Simulation summary

Hf₂Nb₂MoC₅ (No. 166) / r2SCAN+rVV10 / calculated band gap 0.00 eV
Cs2AgCuO2 (C2/m) / HSE06 hybrid DFT / calculated band gap 2.35 eV
InGaSe2 (R3m) / GW (G0W0 from PBE) / calculated band gap 1.13 eV
Bi₂S₃ (bismuth(III) sulfide) (No. 166), +1.5% biaxial strain in the (0001) plane, other dimensions held / vdW-DF-cx / calculated band gap 0.67 eV [lab value: unstrained Bi2S3 (Pnma): band gap = 1.3 eV (direct)]
θ-aluminum oxide (No. 12) / GW (G0W0 from PBE) / calculated band gap 7.23 eV [lab value: band gap = 7.4 eV (θ)]
TiPdZn₂ (No. 123), on the lattice of TiNiZn2 / GGA-PBE / calculated band gap 0.00 eV
CoAl (Pmm2), -1.5% uniaxial strain along [001] / GGA-PBE / calculated band gap 0.00 eV [lab value: unstrained CoAl (Pm-3m): band gap = 0 eV (metallic, no gap)]
Ta4SeTe, sheet, +1.5% uniaxial strain in its plane, at right angles to a shortest lattice vector / GGA-PBEsol / calculated band gap 0.00 eV
ZrSSe (No. 164) / HSE06@PBE / calculated band gap 1.28 eV [lab value: band gap = 1.46 eV (single crystal, n-type, approximate)]
Ir₂Si (No. 194), at 10 GPa / DFT-LDA / calculated band gap 0.00 eV
CuScO₂ (copper scandium oxide) (No. 194), on the lattice of CuGaO2 / MS2 / calculated band gap 1.97 eV [lab value: unstrained CuScO2 (phase not stated): band gap = 3.5 eV]
GaSb (gallium antimonide) (No. 59), on the lattice of AlSb / GGA-PBE / calculated band gap 0.00 eV [lab value: unstrained GaSb (phase not stated): band gap = 0.68 eV (300 K, thermal band gap)]
KBe₂BO₃F₂ (No. 155), started as C2 / HSE06 hybrid DFT / calculated band gap 8.06 eV [lab value: optical gap = 8.43 eV (UV absorption edge)]
Ge₃C₅ (No. 215) / optB86b-vdW / calculated band gap 1.18 eV
NaZnP (No. 129) / GW (G0W0 from PBE) / calculated band gap 1.66 eV
MoZn₇ (No. 225) / GGA-PBEsol / calculated band gap 0.00 eV
Cs₂AgInBr₃Cl₃ (No. 42) / HSE06 hybrid DFT / calculated band gap 1.61 eV
LiCuZrS₃ (No. 63), +2.25% biaxial strain in the (001) plane / GGA-PBEsol / calculated band gap 0.57 eV
Na₂S (sodium sulphide) (No. 194), at 2 GPa / r2SCAN meta-GGA / calculated band gap 2.56 eV
NiPdGeSi (No. 6), +2% biaxial strain in the (100) plane, other dimensions held / GGA-PBEsol / calculated band gap 0.00 eV
rutile germania, +1.6% uniaxial strain along [100], other dimensions held / WC / calculated band gap 0.77 eV [lab value: unstrained GeO2 (rutile, P42/mnm): band gap = 4.68 eV (10 K, optical absorption)]
SbNbSe₄ (No. 187), on the lattice of SbNbS4 / PBE+D3(BJ) / calculated band gap 0.00 eV
SnSi4C5 (R3m) / SCAN / calculated band gap 0.69 eV
ScInAl₂N₄ (No. 123) / SCAN / calculated band gap 0.82 eV